Within DFT (r2SCAN), GaB₄AsSb₄ (#8) (biaxial ε_∥ = -3.6%, (001) plane) is found to have a first-shell As bond distance (max.) of 2.154 Å and an ε_⊥ (normal to the (001) plane) of 2.214 %.
Hf2SnV2Te10 (P-3m1) was studied in DFT-PBEsol, where its magnetic moment per atom equals 0.18 Bohr magnetons per atom.
Within rVV10, Mo₂Ti₂S₃Te₅ (#156) (remark: without LO-TO splitting) is found to have a top zone-centre optical mode of 364 cm^-1.
AgAlO2 (Pna21) (+1.5% uniaxial strain along [010], other dimensions held) was studied in hybrid DFT (HSE06), where its calculated VBM–CBM gap equals 2.36 eV. Measurements on unstrained AgAlO2 (Pna21) find a band gap of 2.83 eV.
CoPt₅ (#65) was studied in WC, where its magnetic moment per atom equals 0.57 Bohr magnetons per atom.
Within DFT-PBEsol, LuScSi₂ (#38) is found to have a cell volume per atom of 18.5 Å³/atom.
Within HSE06+D3, C5H12O4 (I-4) (at 8 GPa) is found to have a calculated VBM–CBM gap of 7.11 eV.
Mn₄FeCoAl₆ (#38) was studied in DFT-PBEsol, where its cell volume per atom equals 12.1 Å³/atom.